First-principles data

Hf2GeSiO8 in P-4m2 was studied in GGA-PBEsol, where its density equals 3.373 g/cm³, its mean distance to the nearest neighbour equals 1.721 Å, its lattice constant a equals 5.880 Å, its lattice constant c equals 8.338 Å and its mean distance from the Hf site to its 4 nearest neighbours equals 1.922 Å. Within LDA, SnGe2Si5 in P3m1 (at a pressure of 4 GPa) is found to have a density of states within about 0.2 eV of the Fermi level of 0.125 states/eV per atom. CsAgF3 in I4/mcm (+1.6% equibiaxial strain in (001)) was studied in WC, where its volume equals 17.6 Å³/atom. As measured, unstrained CsAgF3 (I4/mcm) has a volume of 17.94 Å³/atom (diffraction). Within PET-OMat-S+D3(BJ) (machine-learned potential), MgZnO2 in P4/mmm (+3% equibiaxial strain in (001)) is found to have an energy relative to the unstrained cell of 13.35 meV/atom and a mean in-plane stress, positive in tension of 6.813 GPa. Bi2MnFeO6 in R3 was studied in vdW-DF-cx, where its calculated band gap equals 0.00 eV. A sheet of Li3InGa2S6 was studied in GGA-PBEsol, where its electron affinity equals 4.49 eV. Zr2WC in P6_3/mmc was studied in GGA-PBEsol, where its calculated band gap equals 0.00 eV. Within PBE+U, GdMo2Co10 in Immm is found to have a largest spin moment on one atom of 7.010 μB. Within GGA-PBEsol, ScInN2 in P3m1 (remark: doubtful) is found to have a hole mass (harmonic mean over directions) of 0.594 m_e. SnSiO4 in C2 (under uniaxial strain of +1% in the [010] direction) was studied in MACE-MPA-0 (machine-learned potential), where its volume equals 18.7 Å³/atom. Within MACE-MPA-0 (machine-learned potential), rutile GeO2 in P4_2/mnm (at a pressure of 16 GPa) is found to have a volume of 9.1 Å³/atom. Experiment gives GeO2 (P42/mnm) at ambient pressure a volume of 9.20 Å³/atom (diffraction). Within MACE-MPA-0 (machine-learned potential), VMoSe2 in P-3m1 is found to have a formation energy of -0.19 eV/atom.